At the r2SCAN level, MgPd2 (Pnma) shows a product λ⟨ω²⟩ of EPC constant and mean square phonon frequency in r2SCAN, with any SOC correction of 28 meV² and an ω_log of 13.5 meV.

At the r2SCAN level, Ag3Se4Cl (R3m) shows an elastic shear modulus of 6 GPa and a Young's modulus of 17 GPa.

At the r²SCAN+U level, Mg2MnNb2O8 (C2/c, no. 15) shows a formation energy of -2.93 eV/atom.

At the an optimally tuned hybrid with spin-orbit coupling level, Ag2CO3 (P21/m) shows a calculated bandgap of 3.11 eV. Experiment gives Ag2CO3 (P21/m) a band gap of 2.5 eV (monoclinic).

At the phonons alone in r²SCAN, at 300 K level, Li7Mg2 (P-31m, no. 162) shows an electronic mean free path ℓ at T = 300 K from r²SCAN, with any spin–orbit coupling correction included of 11.5 nm and a ρ_ph(300 K) of 11.77 μΩ cm.

According to r²SCAN+D4, Cd(C5H3O2N2)(N3) (P21/c) has a total (electronic + ionic) dielectric constant of 4.6.

At the PBEsol level, KNaMg2Si4O10F2 (C2/m) shows a formation energy of -2.89 eV/atom.

According to Boltzmann equation in r²SCAN, Pd6Ag3Te (P21/m, no. 11) (remark: without scattering by electrons; metallic, and in good metals electrons carry most of the heat; the lattice part leaves out scattering by electrons, so may be too high) has a highest-to-lowest directional ratio of lattice thermal conductivity κ_l at 300 K obtained by solving the BTE with r2SCAN force constants of 1.40, a lowest principal lattice thermal conductivity at 300 K from the phonon Boltzmann equation with r2SCAN force constants of 1.15 W/(m·K) and an isotropic average of the lattice thermal conductivity tensor at 300 K (Boltzmann transport, r2SCAN meta-GGA) of 1.41 W/(m·K).

According to DD-RSH-CAM with spin-orbit coupling, Ag2ZnSiTeSe3 (Cm) has a calculated bandgap of 1.41 eV.

According to r²SCAN+rVV10, Sc2RhIn (P4/mmm, no. 123) has a middle principal plasma frequency normalised by the highest of 0.95, a solar absorptance of a flat surface of 46 %, a luminous transmittance in daylight (10 nm film) of 29 %, a plasmonic figure of merit −ε′/ε″ at 633 nm of 0.00, a R at 633 nm of 50 % and a difference in %R between polarizations (λ = 633 nm) of 1 points.

According to r²SCAN+rVV10, Ag3VO4 (C2/c) has a volume per atom of 14.1 A^3/atom. As measured, it has a volume of 14.58 Å³/atom (100 K, diffraction).

At the r²SCAN+U level, the (10-14) Cu2O3 surface (R-3c, no. 167) (remark: may be polar) shows a surface energy σ of 1.30 J/m2.